Calculated properties

Compound & Symmetry & System & Method & Remark & Result & measured \\
\hline
In$_3$Rh$_2$ & P$\bar{3}$m1 & - & HISS & - & computed VBM–CBM gap 0.00 eV & - \\
ordered Mg$_{0.25}$Zn$_{0.75}$Se & Pm & - & r²SCAN & without LO-TO splitting & highest optical phonon frequency at Γ 303 cm⁻¹ & - \\
VSnS3Se & P3m1 & on the lattice of VPtS3Se & SCAN+rVV10 & - & density of states within about 0.2 eV of the Fermi energy 0.220 states/eV per atom; spin polarization around the Fermi energy 88.73 %; maximum local spin moment 1.319 Bohr magnetons & - \\
ZrSc$_2$N & Immm & - & PET-OMAD-S (machine-learned potential) & - & bulk modulus B$_0$ 95 GPa & - \\
SnGeSi$_4$ & Cm & - & r²SCAN & without LO-TO splitting & highest optical phonon frequency at Γ 502 cm⁻¹ & - \\
TaSrO$_3$ & P4/mbm & - & HSE06 & - & C$_{33}$ 425.8 GPa; C$_{44}$ 61.35 GPa; Voigt-Reuss-Hill Poisson ratio ν$_{VRH}$ 0.298; v$_L$ (polycrystal) 6.179 km/s; speed of sound (shear waves, polycrystal) 3.314 km/s; elastic Debye temperature θ$_D$ 468.5 K & - \\
Ga$_3$BP$_3$Sb & Amm2 & - & PET-MAD-S 1.6 (machine-learned potential) & - & volume 19.7 Å3/atom & - \\
InScCdO$_4$ & Imma & - & MACE-MPA-0+D3(BJ) (machine-learned potential) & - & bulk modulus B$_0$ 137 GPa & - \\
Sn$_2$La$_6$ON & Fm$\bar{3}$m & - & PBEsol & - & formation energy per atom -1.35 eV per atom & - \\
Al$_2$In$_2$PSb$_3$ & Pmm2 & - & r2SCAN+D4 & - & volume 29.3 Å3/atom & - \\
Al$_3$P$_2$As & Imm2 & - & r²SCAN & - & lattice constant a 3.917 Å; cell length b 11.75 Å; unit cell dimension c 5.538 Å; theoretical density 2.838 g/cm³; average nearest-neighbor distance 2.382 Å; shortest Al nearest-neighbour distance 2.371 Å & - \\
BiBaRb & P6$_3$/mmc & - & PBEsol & - & lowest optical-branch frequency at the BZ center (negative for an imaginary mode) 48.69 cm⁻¹ & - \\
Sr4Ir2Pt2C3N & Fmmm & - & SG4 & - & density of states within about 0.4 eV of the Fermi energy 0.370 states/eV per atom & - \\
Sn$_2$ZrY$_3$ & P$\bar{4}$m2 & using the Sc$_3$ZrSn$_2$ cell parameters & r²SCAN & - & average nearest-neighbor distance 2.984 Å; average distance from the Y site to its first coordination shell 3.200 Å & - \\
CoB & Pnma & +1.5% [001]/[010] shear strain & PBEsol & - & lowest optical-branch frequency at the BZ center (negative for an imaginary mode) 205.8 cm⁻¹ & - \\
VTaN$_2$ & Pmm2 & - & HSE06 & - & lowest optical-branch frequency at the BZ center (negative for an imaginary mode) 247.1 cm⁻¹ & - \\
Ru$_3$Ti$_2$Sb$_2$ & R3m & - & optB88-vdW & doubtful: it includes the strain energy of another functional's geometry & formation energy per atom -0.41 eV per atom & - \\
AlMo$_2$WC$_2$ & P6$_3$/mmc & - & r2SCAN-L & doubtful: it includes the strain energy of another functional's geometry & formation energy per atom -0.02 eV per atom & - \\
MgHg2Te3 & I-4m2 & on the lattice of CdHg2Te3 & HISS & - & computed minimum direct band gap 1.112 eV & - \\
Hf3Sb & Pm-3n & - & PBEsol & - & density of states within about 0.2 eV of the Fermi energy 1.159 states/eV per atom & - \\
Cs3RbAu2P2 & Pm & - & PBEsol & - & lowest optical-branch frequency at the BZ center (negative for an imaginary mode) 32.82 cm⁻¹ & - \\
HfSn$_2$SiO$_6$ & R3 & (0001) in-plane biaxial strain of -1% & r2SCAN+rVV10 & - & computed VBM–CBM gap 2.18 eV & - \\
BaS$_2$ & Immm & - & PBEsol & - & computed minimum direct band gap 1.230 eV & - \\
Sn$_2$Co & I4/mcm & uniaxially strained by -1.5% along [110] & LDA & - & density of states within about 0.2 eV of the Fermi energy 0.511 states/eV per atom; strain energy 2.491 meV atom⁻¹; uniaxial stress σ (positive in tension) -2.970 GPa & - \\
AlNi$_2$Y & P4/mmm & - & PET-OMat-S (machine-learned potential) & - & C$_{44}$ 39.38 GPa; Voigt-Reuss-Hill Poisson ratio ν$_{VRH}$ 0.355; v$_L$ (polycrystal) 4.785 km/s; speed of sound (shear waves, polycrystal) 2.269 km/s; elastic Debye temperature θ$_D$ 304.5 K & - \\
VInO2 & R-3m & - & r2SCAN+D3(BJ) & - & spin polarization around the Fermi energy 77.38 %; maximum local spin moment 1.554 Bohr magnetons & - \\
V$_2$ScYO$_8$ & I$\bar{4}$ & (001) in-plane biaxial strain of +1.5% & LDA & - & computed minimum direct band gap 2.431 eV & - \\
Ga$_2$Te$_5$ & I4/m & under uniaxial strain of +2.4% in the [001] direction, other dimensions fixed & DD-r2SCANH+SOC & - & computed VBM–CBM gap 1.58 eV & Ga2Te5 (I4/m): smallest direct gap = 1.36 eV (film, optical absorption corrected for scattering) \\
NbYO$_4$ & P2/c & - & PBEsol & - & static k value 17.1 & - \\
ordered GaSe$_{0.5}$S$_{0.5}$ & R3m & uniaxially strained by -0.5% along [1$\bar{1}$00] & rVV10 & - & volume 23.9 Å3/atom & - \\
WN$_2$ & P$\bar{6}$m2 & (10$\bar{1}$0) in-plane biaxial strain of +2.4% & HSE06 & - & computed minimum direct band gap 1.746 eV & - \\
HgMg$_2$P$_2$ & P3m1 & - & PET-OMAD-S (machine-learned potential) & - & formation energy per atom -0.36 eV per atom & - \\